rhombohedral Mg2 O6 Si1 Ti1 (No. 146) / MACE-MPA-0 (machine-learned potential) / C44 77.13 GPa / Hill-averaged Poisson ratio 0.264 / longitudinal wave velocity of the polycrystalline aggregate 8.852 km s⁻¹ / speed of sound (shear waves, polycrystal) 5.015 km s⁻¹ / θ_D^el 776.1 K
β-SiC, +1% isotropic strain within the (111) plane / PBEsol / calculated minimum direct band gap 4.364 eV [expt.: unstrained SiC (cubic, F-43m): smallest direct gap = 6.0 eV (300 K)]
rhombohedral Al2 Ga1 In2 Sb5 (No. 160), under uniaxial strain of +1% in the [1-100] direction / PBE+D3 / calculated VBM–CBM gap 0.00 eV
hexagonal Al1 C2 W3 (No. 194) / PBE / compression modulus 239 GPa
rhombohedral C1 Hf3 N4 V2 (No. 160) / PBE / ΔE_f -1.25 eV/atom
rhombohedral C4 Mo1 Ta2 V1 (No. 166), +1% isotropic strain within the (0001) plane / PBEsol / calculated VBM–CBM gap 0.00 eV
cubic Rb2 S1 (No. 225), using the K2S cell parameters / PET-OMat-S (machine-learned potential) / isotropic shear modulus μ (Hill approximation) 6.93 GPa / isotropic Young's modulus in the Voigt–Reuss–Hill (VRH) scheme 19.29 GPa / C11 42.07 GPa / C12 23.61 GPa / C44 5.71 GPa
LiHgPO4 (Pnma) / SevenNet-0 (machine-learned potential) / isotropic shear modulus μ (Hill approximation) 13.35 GPa / isotropic Young's modulus in the Voigt–Reuss–Hill (VRH) scheme 37.50 GPa / Hill-averaged Poisson ratio 0.405 / longitudinal wave velocity of the polycrystalline aggregate 3.829 km s⁻¹ / speed of sound (shear waves, polycrystal) 1.533 km s⁻¹ / θ_D^el 222.0 K
monoclinic ordered Sn0.125Si0.375Ge0.5 (No. 8) / PBE / cell volume per atom 23.9 Å^3/atom
cubic Bi1 F6 Hg1 K2 (No. 225) / PET-MAD-S 1.6 (machine-learned potential) / cell volume per atom 21.3 Å^3/atom
rhombohedral Co3 Cu3 Sn2 (No. 160) / PW91 / density of states within about 0.2 eV of the Fermi energy 0.940 states/eV per atom / spin polarization near the Fermi level -56.96 % / maximum spin magnetic moment on a single atom 1.345 μ_B
hexagonal Au1 O2 Pb1 (No. 194), under uniaxial strain of +0.8% in the [0001] direction / PET-MAD-S 1.6 (machine-learned potential) / energy difference ΔE with respect to the unstrained lattice 0.447 meV/atom / uniaxial tensile stress (negative in compression) 1.002 GPa
Ge1 Se1, sheet, both in-plane lattice constants changed by -1% / PBEsol / mean nearest-neighbour distance 2.507 angstrom / thickness d from the bottommost to the topmost atom 2.668 angstrom / minimum first-shell distance around Se 2.507 angstrom / longest Se–X distance (X = first-shell neighbor) 2.939 angstrom
In3GaO6 (R3), +2% biaxial strain in the (0001) plane / PBE / cell volume per atom 12.7 Å^3/atom
AcH2 (Fm-3m), -0.75% uniaxial strain along [111] / r2SCAN / lattice constant a 5.909 angstrom / ρ 7.373 g/cm³ / mean nearest-neighbour distance 2.553 angstrom / minimum first-shell distance around Ac 2.553 angstrom / longest Ac–X distance (X = first-shell neighbor) 2.561 angstrom / ⟨ε_⊥⟩ 0.125 % [expt.: unstrained AcH2 (CaF2 type, Fm-3m): a = 5.67 Å (hydrogen content uncertain, AcH2+x, X-ray diffraction); unstrained AcH2 (fcc, Fm-3m): density = 8.35 g/cm³]
orthorhombic C2 Ge1 Pb3 (No. 20) / MACE-MPA-0 (machine-learned potential) / isotropic shear modulus μ (Hill approximation) 24.11 GPa / isotropic Young's modulus in the Voigt–Reuss–Hill (VRH) scheme 63.56 GPa / Hill-averaged Poisson ratio 0.318 / longitudinal wave velocity of the polycrystalline aggregate 3.215 km s⁻¹ / speed of sound (shear waves, polycrystal) 1.660 km s⁻¹ / θ_D^el 195.4 K
monoclinic ZrO2 (P21/c), +1% uniaxial strain along [001] / LDA / energy difference ΔE with respect to the unstrained lattice 0.442 meV/atom / uniaxial tensile stress (negative in compression) 1.605 GPa
rocksalt BN / rVV10 / total-energy difference E − E_P63/mmc 1923 meV/atom
rhombohedral As1 Ga1 In4 Sb4 (No. 166) / PBEsol / ΔE_f 0.00 eV/atom
Sr2Zr2Se3Te3 (Amm2) / PET-OMat-S (machine-learned potential) (remark: without LO-TO splitting) / maximum zone-center phonon frequency (no LO-TO splitting) 258 1/cm
rhombohedral C1 Cu2 Mg2 O1 (No. 160) / SevenNet-0 (machine-learned potential) / lowest optical phonon frequency at Γ (imaginary shown as negative) 69.62 1/cm
ScTaPt2Ga2 (Pmc21) / LDA / density of states within about 0.4 eV of the Fermi energy 0.638 states/eV per atom
HfSnS4 (I-4m2) / HSE06 / calculated VBM–CBM gap 1.65 eV
rammelsbergite (NiAs2) (Pnnm) / LDA / cell volume per atom 15.6 Å^3/atom [expt.: volume = 16.29 Å³/atom (diffraction)]
Pd2Pt2SeSTe2 (P3m1) / PBE / cell volume per atom 20.2 Å^3/atom
InGaPAs (P-4m2), -2.4% biaxial strain in the (110) plane / HSE06@PBE / calculated VBM–CBM gap 0.95 eV
monoclinic C2 Hf1 Si1 (No. 6) / r2SCAN / avg. NN distance at the Hf site (4 neighbors) 2.196 angstrom
monoclinic Cd3 O10 Se3 (No. 4), -4.5% (010) biaxial strain, out-of-plane dimension fixed / PBEsol / mean in-plane normal stress in the tension-positive convention -6.704 GPa
trigonal Nb1 S1 Se3 Ta1 (No. 156), +3% isotropic strain within the (0001) plane / PBE+D3(BJ) (remark: doubtful) / density of states within about 0.4 eV of the Fermi energy 0.701 states/eV per atom
monoclinic Al6 Co1 Cu4 Rh1 (No. 10) / PBEsol / avg. NN distance at the Rh site (12 neighbors) 2.631 angstrom
Cu3Au-type Nb3Si, using the Nb3Ge cell parameters / PBE / calculated VBM–CBM gap 0.00 eV [expt.: unstrained Nb3Si (Cu3Au type, Pm-3m): band gap = 0 eV (a metal, no gap)]
orthorhombic Ge4 Ti1 V1 (No. 22), +3% axial strain along [010] at fixed cross-section / r2SCAN / mean nearest-neighbour distance 2.591 angstrom / minimum first-shell distance around V 2.601 angstrom / longest V–X distance (X = first-shell neighbor) 2.933 angstrom